| formula | symmetry | case | method | atomic volume [Å³ per atom] | expt. |
|---|---|---|---|---|---|
| Ir2RhCu | P4mm | - | TPSS | 13.6 | - |
| tetragonal CaSnTe2 | P4/mmm | - | PBEsol | 31.3 | - |
| trigonal BaScCu2Si2 | P-3m1 | - | r2SCAN+SOC | 20.0 | - |
| tetragonal CaTi2Ir3 | P4/mmm | - | r2SCAN | 16.6 | - |
| YCuSnSeS2 | Cc | - | PBEsol | 21.2 | - |
| orthorhombic TiSe2 | Pbcn | -0.8% biaxial strain parallel to (001) | rMS-RPBEl | 22.1 | unstrained TiSe2 (P-3m1): volume 21.80 Å³/atom (diffraction) |
| hexagonal HfCoP | P-6m2 | - | r2SCAN | 14.1 | - |
| HfGe2 | Cmcm | +0.75% biaxial strain in the (001) plane | HISS | 17.8 | unstrained HfGe2 (Cmcm): volume 18.03 Å³/atom (diffraction) |
| Hg4ZnSe2Te3 | R3m | -1% biaxial strain in the (11-20) plane | LC-ωPBE+SOC | 29.3 | - |
| C40 TaGe2 | - | - | TM | 15.7 | volume 15.79 Å³/atom (diffraction) |
| CaLaPdAg | F-43m | - | PBEsol | 23.8 | - |
| NbZrAg | I4mm | - | PET-OMat-S (machine-learned potential) | 19.5 | - |
| VIrCo | P63/mmc | -1.5% biaxial strain in the (0001) plane | r2SCAN | 12.0 | - |
| cubic K3PS4 | I-43m | - | PBEsol | 26.8 | K3PS4 (Pnma): volume 26.93 Å³/atom (diffraction) |
| AgCdSeF | P4/nmm | - | N12 | 17.3 | - |
| fluorite-type SrBr2 | - | - | PET-MAD-S 1.6 (machine-learned potential) | 33.7 | SrBr2 (P4/n): volume 32.22 Å³/atom (diffraction) |